DFT results

formula  symmetry  lab value  functional  result
monoclinic CaTlInBr4  Cm  -  HSE06  D_calc 4.312 g/cm^3; mean nearest-neighbor separation 2.977 angstrom; lattice constant b 4.315 angstrom; c 9.372 angstrom; β (conventional cell) 117.2 deg; avg. distance from Tl to its 8 NNs 3.565 angstrom
MgCN2  R-3m  a = 3.273, c = 14.128 Å (powder X-ray diffraction)  rVV10  D_calc 2.411 g/cm^3; mean nearest-neighbor separation 1.478 angstrom; unit-cell edge length a 3.285 angstrom; c 14.23 angstrom; Mg-site bond length averaged over the 2 nearest neighbours 2.212 angstrom
ZrZn7  Fm-3m  -  r²SCAN  D_calc 7.166 g/cm^3; mean nearest-neighbor separation 2.822 angstrom; unit-cell edge length a 7.983 angstrom; Zn-site bond length averaged over the 12 nearest neighbours 2.822 angstrom
rhombohedral ordered CGe0.5Si3.5  R3m  -  r²SCAN  D_calc 3.014 g/cm^3; mean nearest-neighbor separation 2.091 angstrom; unit-cell edge length a 3.543 angstrom; c 44.58 angstrom; C-site bond length averaged over the 4 nearest neighbours 2.067 angstrom
SrBeSbH  P3m1  -  r²SCAN  D_calc 4.729 g/cm^3; mean nearest-neighbor separation 1.986 angstrom; unit-cell edge length a 4.245 angstrom; c 4.935 angstrom; Sr-site bond length averaged over the 3 nearest neighbours 2.503 angstrom
tetragonal CaAgSbO4  I-4  -  PBEsol  D_calc 4.119 g/cm^3; mean nearest-neighbor separation 2.005 angstrom; unit-cell edge length a 5.633 angstrom; c 8.480 angstrom; Sb-site bond length averaged over the 4 nearest neighbours 1.890 angstrom
Mg3Zn2Cu  Cmmm  -  r²SCAN  D_calc 4.471 g/cm^3; mean nearest-neighbor separation 2.750 angstrom; unit-cell edge length a 4.510 angstrom; lattice constant b 13.49 angstrom; c 3.262 angstrom; Zn-site bond length averaged over the 14 nearest neighbours 2.971 angstrom
monoclinic PbSbO2Br  P21/m  -  HSE06  D_calc 6.309 g/cm^3; mean nearest-neighbor separation 2.278 angstrom; unit-cell edge length a 7.424 angstrom; lattice constant b 4.135 angstrom; c 7.748 angstrom; β (conventional cell) 102.7 deg
tetragonal TiRh4Al3  I4/mmm  -  r²SCAN  D_calc 8.239 g/cm^3; mean nearest-neighbor separation 2.592 angstrom; unit-cell edge length a 4.258 angstrom; c 12.02 angstrom; Rh-site bond length averaged over the 14 nearest neighbours 2.778 angstrom
rhombohedral Cd3Zn2STe4  R3m  -  r²SCAN  D_calc 5.511 g/cm^3; mean nearest-neighbor separation 2.630 angstrom; unit-cell edge length a 4.410 angstrom; c 54.23 angstrom; Zn-site bond length averaged over the 4 nearest neighbours 2.633 angstrom
tetragonal ordered Zr2Si0.5Ge0.5  I422  -  r²SCAN  D_calc 6.533 g/cm^3; mean nearest-neighbor separation 2.787 angstrom; avg. distance from Si to its 10 NNs 2.810 angstrom; avg. distance from Ge to its 10 NNs 2.810 angstrom
tetragonal Co4Pd3Pt  I4/mmm  -  r²SCAN  D_calc 11.72 g/cm^3; mean nearest-neighbor separation 2.651 angstrom; unit-cell edge length a 5.347 angstrom; c 7.435 angstrom; avg. distance from Pt to its 12 NNs 2.659 angstrom; avg. distance from Pd to its 12 NNs 2.659 angstrom